Simulation summary

* Ti5Al2C3 (space group R-3m), Sn substituting for Ti (site 3 of 3), 1 in 20: DFT (r2SCAN) lattice constant a 3.071 Å, lattice constant c 48.71 Å, mean distance from the doped site to its 3 nearest neighbours 2.306 Å, change in volume per atom 0.877 %
* InAl₃AsSb₃ (space group Pm), mercury-for-aluminum substitution (Hg_Al) (next to 1 As and 3 Sb), 1 of 12 replaced: DFT (r2SCAN) lattice constant a 7.567 Å, lattice constant b 4.326 Å, lattice constant c 7.600 Å, mean distance from the doped site to its 4 nearest neighbours 2.758 Å, change in volume per atom 0.751 %
* Mg₉LaGa₃ (space group P1̄), silver-for-magnesium substitution (Ag_Mg) (12-fold site), 1 of 18 replaced: DFT (r2SCAN) lattice constant a 5.689 Å, lattice constant b 7.502 Å, lattice constant c 7.539 Å, mean distance from the doped site to its 12 nearest neighbours 3.057 Å, change in volume per atom -1.601 %
* Sc₃GaN₄ (space group Pmmm): DFT (r2SCAN) lattice constant a 3.135 Å, lattice constant b 4.469 Å, lattice constant c 12.50 Å
* Cd₃Hg₂Zn₂S₇ (space group Cm): DFT (r2SCAN) lattice constant a 7.017 Å, lattice constant b 4.052 Å, lattice constant c 23.59 Å
* D03 Fe₃Si, manganese-for-iron substitution (Mn_Fe) (next to 4 Fe and 4 Si), 4.17% Mn doping: DFT (PBEsol) (remark: doubtful) lattice constant a 5.523 Å, mean distance from the doped site to its 8 nearest neighbours 2.417 Å, change in volume per atom -0.320 %
* Sr₂CuInO₃S (space group P4/nmm), calcium-for-strontium substitution (Ca_Sr) (4-fold site), 1 of 8 replaced: DFT (r2SCAN) lattice constant a 4.091 Å, lattice constant c 15.43 Å, mean distance from the doped site to its 4 nearest neighbours 2.413 Å, change in volume per atom -1.016 %
* VSn4S3Se7 (space group P3m1), Sb substituting for Sn (site 2 of 4), 1 in 12: rVV10 lattice constant a 3.815 Å, lattice constant c 29.77 Å, mean distance from the doped site to its 6 nearest neighbours 2.791 Å, change in volume per atom 0.571 %
* InAl₃P₂As₂ (space group P3m1), sulfur-for-phosphorus substitution (S_P) (next to 1 Al and 3 In), 1 of 18 replaced: DFT (r2SCAN) lattice constant a 4.011 Å, lattice constant c 13.20 Å, mean distance from the doped site to its 4 nearest neighbours 2.543 Å, change in volume per atom 0.056 %
* Ag3InAl2Se6 (space group I-4), Zn substituting for Al (site 3 of 3), 1 in 4: DFT (r2SCAN) lattice constant a 6.035 Å, lattice constant c 33.83 Å, mean distance from the doped site to its 4 nearest neighbours 2.444 Å, change in volume per atom -0.272 %
* Cu₂InAlS₃Se (space group P1): DFT (r2SCAN) lattice constant a 5.474 Å, lattice constant b 5.479 Å, lattice constant c 6.693 Å
* Sr₃NiAu (space group C2/m): DFT (r2SCAN) lattice constant a 18.19 Å, lattice constant b 4.139 Å, lattice constant c 9.410 Å, density 4.942 g/cm³, mean distance to the nearest neighbour 2.888 Å, β of the conventional cell 100.3 °
* Ti₃C₂As (space group P6₃/mmc), fluorine-for-carbon substitution (F_C), 1 of 16 replaced: DFT (r2SCAN) lattice constant a 3.178 Å, lattice constant c 16.81 Å, mean distance from the doped site to its 6 nearest neighbours 2.308 Å, change in volume per atom 0.558 %
* MgScCrS4 (space group Imma): DFT (r2SCAN) lattice constant a 7.350 Å, lattice constant b 7.392 Å, lattice constant c 10.42 Å
* Ga₃PAsSb (space group Pm), tin-for-gallium substitution (Sn_Ga) (site 6 of 6), 1 of 12 replaced: DFT (r2SCAN) lattice constant a 5.732 Å, lattice constant b 4.159 Å, lattice constant c 12.29 Å, mean distance from the doped site to its 4 nearest neighbours 2.661 Å, change in volume per atom 2.954 %
* NbMoO₄ (space group I4̄m2): DFT (r2SCAN) lattice constant a 3.979 Å, lattice constant c 8.542 Å, density 6.210 g/cm³, mean distance to the nearest neighbour 1.989 Å, shortest distance between two atoms 1.989 Å
* TiAgIn, (112̄0) thin film, thickness ≈ 9 Å: DFT (PBEsol) lattice constant a 5.835 Å, lattice constant b 8.035 Å, mean distance to the nearest neighbour 2.783 Å, height between the outermost atoms 7.423 Å
* CuAlO₂ (space group Cmcm): DFT (r2SCAN) lattice constant a 2.843 Å, lattice constant b 4.924 Å, lattice constant c 11.32 Å, density 5.138 g/cm³, mean distance to the nearest neighbour 1.875 Å, mean distance from Al to its 6 nearest neighbours 1.903 Å; vs experimental value: CuAlO2 (delafossite, R-3m): density = 5.06 g/cm³
* Sc2Te3 (space group R-3c): DFT (PBEsol) lattice constant a 7.144 Å, lattice constant c 19.80 Å, density 5.382 g/cm³, mean distance to the nearest neighbour 2.872 Å, shortest distance between two atoms 2.872 Å; vs experimental value: Sc2Te3 (phase not stated): density = 5.29 g/cm³
* Ca₂CoO₃ (space group Immm): DFT (PBEsol) lattice constant a 3.284 Å, lattice constant b 3.597 Å, density 4.359 g/cm³, mean distance to the nearest neighbour 2.011 Å, mean distance from Co to its 4 nearest neighbours 1.861 Å
* LaGa (space group C2/c), lead-for-gallium substitution (Pb_Ga), 1 of 14 replaced: DFT (r2SCAN) lattice constant a 4.620 Å, lattice constant b 11.56 Å, lattice constant c 4.270 Å, mean distance from the doped site to its 2 nearest neighbours 2.844 Å, change in volume per atom 1.645 %
* Zr3SiO8 (space group Cm): DFT (r2SCAN) lattice constant a 22.05 Å, lattice constant b 7.023 Å, lattice constant c 7.023 Å
* CaNi₄Sb₂ (space group I4/mcm): DFT (r2SCAN) lattice constant a 7.700 Å, lattice constant c 7.640 Å, density 7.600 g/cm³, mean distance to the nearest neighbour 2.591 Å, shortest distance between two atoms 2.509 Å
* GaAl2PSb2 (space group P3m1), S substituting for P (next to 3 Al and 1 Ga), 1 in 6: DFT (r2SCAN) lattice constant a 4.208 Å, lattice constant c 20.50 Å, mean distance from the doped site to its 4 nearest neighbours 2.562 Å, change in volume per atom 0.375 %
* CdHg₂SSe₂ (space group Cm), arsenic-for-sulfur substitution (As_S), 1 of 6 replaced: DFT (r2SCAN) lattice constant a 7.426 Å, lattice constant b 12.89 Å, lattice constant c 7.074 Å, mean distance from the doped site to its 4 nearest neighbours 2.569 Å, change in volume per atom 0.434 %
* RbTlBr₃ (space group R3̄), cesium-for-rubidium substitution (Cs_Rb), 1 of 6 replaced: DFT (r2SCAN) lattice constant a 8.383 Å, lattice constant c 19.09 Å, mean distance from the doped site to its 6 nearest neighbours 3.795 Å, change in volume per atom 0.545 %
* CdHg₃ZnTe₅ (space group R3m): DFT (r2SCAN) lattice constant a 4.582 Å, lattice constant c 56.19 Å, density 6.913 g/cm³, mean distance to the nearest neighbour 2.783 Å, shortest distance between two atoms 2.647 Å
* Ta₂WMo₃N₄ (space group P4mm): DFT (r2SCAN) lattice constant a 3.015 Å, lattice constant c 12.58 Å, density 12.92 g/cm³, mean distance to the nearest neighbour 2.166 Å, shortest distance between two atoms 2.163 Å
* sulvanite-type Cu₃NbTe₄: DFT (r2SCAN) lattice constant a 5.962 Å; vs experimental value: a = 5.923 Å (powder)
* La₄N₂Se₃ (space group C2/c): DFT (r2SCAN) lattice constant a 13.39 Å, lattice constant b 10.38 Å, lattice constant c 6.624 Å
* InGa₅As₃Sb₃ (space group Cm), mercury-for-gallium substitution (Hg_Ga) (site 4 of 5), 20% Hg doping: DFT (r2SCAN) lattice constant a 22.18 Å, lattice constant b 4.193 Å, lattice constant c 7.456 Å, mean distance from the doped site to its 4 nearest neighbours 2.725 Å, change in volume per atom 2.525 %
* cubic ZrC, lead-for-zirconium substitution (Pb_Zr), 1 of 16 replaced: DFT (r2SCAN) lattice constant a 4.730 Å, mean distance from the doped site to its 6 nearest neighbours 2.453 Å, change in volume per atom 1.187 %